DFT results

Formula	Space group	System	Method	Remark	Result	measured
Cu2 Se1 Sn1 Te2	Cmc2₁, #36	-	SevenNet-0 (machine-learned potential)	-	bulk modulus 44 GPa	-
Pt4 Se7 Te1	P3m1, #156	-	LDA	doubtful: it relaxed to a cell whose proportions differ from the given one's by over 8%	formation energy -0.41 eV/atom	-
Al2 As3 In2 P1	Cmm2, #35	biaxially strained by -1.5% in the (001) plane	PBEsol+D3(BJ)	-	computed band gap 1.03 eV	-
CdSbSe2Cl	C2/m	-	PBEsol	-	lowest optical phonon at the zone centre (negative if imaginary) 31.77 cm⁻¹	-
Fe2 Hf2 In1	P4/mbm, #127	with the lattice vectors of Ti₂Fe₂In	PBEsol	-	mean distance to the nearest neighbour 2.457 Å; mean distance from the Hf site to its 6 nearest neighbours 2.567 Å	-
Au4 Hf2 S1 Se5	Pm, #6	-	TASK	-	onset of strong absorption (10 per μm) 1.971 eV; reflectance at 589 nm 35.60 %; refractive index at 589 nm 3.844; refractive index at 193 nm 1.794; extinction coefficient at 193 nm 1.405	-
trigonal selenium	P3₁21, #152	uniaxial strain ∥ [112̄0]: +1.5%	r2SCAN+D3(BJ)	doubtful	lattice constant a 4.311 Å	unstrained Se (γ, A8, P3121): a = 4.366, c = 4.954 Å (298 K)
Ag1 Cu1 Ge1 S3	Cm, #8	biaxially strained by -1.5% in the (001) plane	r²SCAN	-	volume 20.0 Å³/atom	-
Ag3AsSe4	P-43m	-	PET-MAD-S 1.6 (machine-learned potential)	-	shear modulus (Hill average) 11.36 GPa; Young's modulus (Hill average) 31.58 GPa; elastic constant C11 56.99 GPa; elastic constant C12 43.33 GPa; elastic constant C44 15.97 GPa; Poisson's ratio (Hill average) 0.390	-
ε-Au₃In	-	-	PBEsol	-	volume 17.9 Å³/atom	volume = 17.98 Å³/atom (diffraction)
Ni1 Ru7	P6̄m2, #187	biaxially strained by -1% in the (101̄0) plane	GFN1-xTB (tight binding)	-	energy relative to the unstrained cell 2.720 meV/atom; mean in-plane stress, positive in tension -3.804 GPa	-
Fe3Si2	R-3m	-	HSE06	-	density of states within about 0.2 eV of the Fermi level 0.249 states/eV per atom; spin polarisation near the Fermi level -16.17 %; largest spin moment on one atom 2.518 μB	-
Co4 Nb1 Ta1	P6̄m2, #187	-	r²SCAN	-	magnetic moment 1.21 μB/atom	-
Al1 Ba1 Li1 Zn1	R3m, #160	-	GAM	-	density of states within about 0.2 eV of the Fermi level 0.475 states/eV per atom; mean Fermi velocity 4.591 10⁵ m/s	-
Ba1 In1 O6 Sr1 V1	F4̄3m, #216	-	LDA (VWN)	-	computed smallest direct gap 1.751 eV	-
SiF4	C2/c	+2% biaxial strain in the (001) plane	HSE06+D3	-	electron effective mass 0.65 m_e	-